| Formula | Space group | System | Theory | Remark | Result | observed |
|---|---|---|---|---|---|---|
| CeRhAs (cerium rhodium arsenide) | Pnma | - | AM05 | - | site-resolved spin magnetic moment of Ce 0.00 Bohr magnetons | - |
| spinel CdCr2Se4 | Fd-3m | - | BLYP | - | static relative permittivity 16 | static permittivity = 14.2 (spinel, 295 K) |
| fluorite-type lanthanum dihydride | Fm3̄m | - | r2SCAN+rVV10 | - | cell volume per atom 15 Å^3/atom | volume = 15.17 Å³/atom (diffraction) |
| triclinic cupric tungstate | - | - | vdW-DF3-opt2, Reuss's bound, as under hydrostatic pressure | - | bulk elastic modulus 82 GPa | bulk modulus = 139 GPa |
| Ti₅Ge₃ (titanium germanide) | P6₃/mcm | - | SCAN | - | site-resolved spin magnetic moment of Ti 0.00 Bohr magnetons | - |
| WAl4 | Cm | - | HSE06 | - | unit-cell parameter a 5.246 angstrom; length of lattice vector b 17.733 angstrom; c-axis lattice parameter 5.215 angstrom; β 99.92 ° | - |
| orthorhombic platinum monosilicide | Pnma | - | PBE+D3 | - | ΔE_f -0.7 eV atom⁻¹ | formation enthalpy = -120 kJ/mol (298.15 K) |
| ZrS3 | P21/m | - | vdW-DF2 | - | cell volume per atom 23 Å^3/atom | - |
| NiCO3 | R-3c | - | PBE+D3 | D3 may have made this false | site-resolved spin magnetic moment of Ni 1.54 Bohr magnetons | ordered moment = 1.9 μB (for Ni, at 4.5 K, by neutron diffraction, on a powder) |
| NaCl-type strontium monoselenide | - | - | vdW-DF2 | - | elastic constant C33 89.5 GPa; elastic constant C44 21.2 GPa; elastic constant C66 21.2 GPa | - |
| NaAlGe | P4/nmm | - | revPBE+D3 | - | unit-cell parameter a 4.094 angstrom; c-axis lattice parameter 7.226 angstrom | a = 4.163, c = 7.415 Å (anti-PbFCl type, single crystal, single-crystal XRD) |
| molybdenum boron carbide (Mo₂BC) | Cmcm | - | vdW-DF3-opt2 | - | ΔE_f -0.3 eV atom⁻¹ | - |
| CsCl-type nickel monoaluminide | - | - | r2SCAN | - | ΔE_f -0.7 eV atom⁻¹ | formation enthalpy = -121 kJ/mol, or -0.629 eV/atom |
| Heusler Rh2MnSn | Fm-3m | - | r2SCAN+D3 | - | unit-cell parameter a 6.224 angstrom | a = 6.252 Å (L21, 298 K) |
| Ag7PbP3S12 | P21/c | on the r2SCAN structure | r2SCAN0 | it relaxed far from the starting structure | calculated electronic band gap 3.6 eV | Ag7PbP3S12 (monoclinic): band gap = 2.09 eV |
| monazite-type strontium selenate | - | - | AM05 | - | calculated electronic band gap 3.8 eV | - |
| magnesite (MgCO3) | R-3c | - | PBE0 | - | high-frequency relative permittivity 2.61 | - |
| chalcopyrite silver aluminium diselenide | I4̄2d | - | OFR2 | - | unit-cell parameter a 5.936 angstrom; c-axis lattice parameter 10.938 angstrom | a = 5.968, c = 10.77 Å (chalcopyrite, 298 K) |
| sphalerite zinc monoselenide | - | - | PBEsol | - | high-frequency relative permittivity 7.44 | electronic permittivity = 6.2 (zincblende, 300 K) |
| antifluorite diberyllium carbide | - | - | r2SCAN | - | bulk elastic modulus 204 GPa | - |
| CaNb2O6 | Pbcn | - | MS2 | - | calculated direct gap E_g^dir 4.14 eV | - |
| cubic Sc2O3 | Ia-3 | - | r2SCAN+D3 | - | ΔE_f -3.9 eV atom⁻¹ | formation enthalpy = -1910.6 kJ/mol |
| BaHgS₂ (barium mercury sulfide) | Pmc2₁ | - | HSEsol | - | ΔE_f -1.4 eV atom⁻¹ | - |
| cubic caesium calcium chloride | - | - | revPBE | - | ΔE_f -2.2 eV atom⁻¹ | - |
| Li₂TiGeO₅ | P4/nmm | - | r2SCAN | - | cell volume per atom 11 Å^3/atom | - |
| Na₂CdGe₂S₆ | Cc | - | vdW-DF3-opt2 | - | calculated direct gap E_g^dir 2.11 eV | - |
| tellurium-I | - | - | OFR2 | - | cell volume per atom 33 Å^3/atom | volume = 33.77 Å³/atom (diffraction) |
| Co2VGa | Fm-3m | - | optB88-vdW | - | unit-cell parameter a 5.751 angstrom | a = 5.779 Å (Heusler) |
| Gd-Ag compound GdAg₂ | I4/mmm | - | vdW-DF3-opt2 | - | ΔE_f -0.3 eV atom⁻¹ | - |
| Ba2YInTe5 | Cmc21 | on the r2SCAN+rVV10 structure | HISS | - | calculated direct gap E_g^dir 1.66 eV | band gap = 1.36 eV (powder, diffuse reflectance) |
| Pb₃(B₃O₇)(NO₃) | Pnma | on the HSE06 structure | HSE06 with spin-orbit coupling | - | calculated direct gap E_g^dir 4.32 eV | - |
| zirconium chloride (ZrCl₄) | P2/c | - | PBE0 | - | unit-cell parameter a 6.981 angstrom; length of lattice vector b 8.275 angstrom; c-axis lattice parameter 6.312 angstrom; β 105.69 ° | a = 6.361, b = 7.407, c = 6.256 Å (X-ray diffraction, on the paper's own axes) |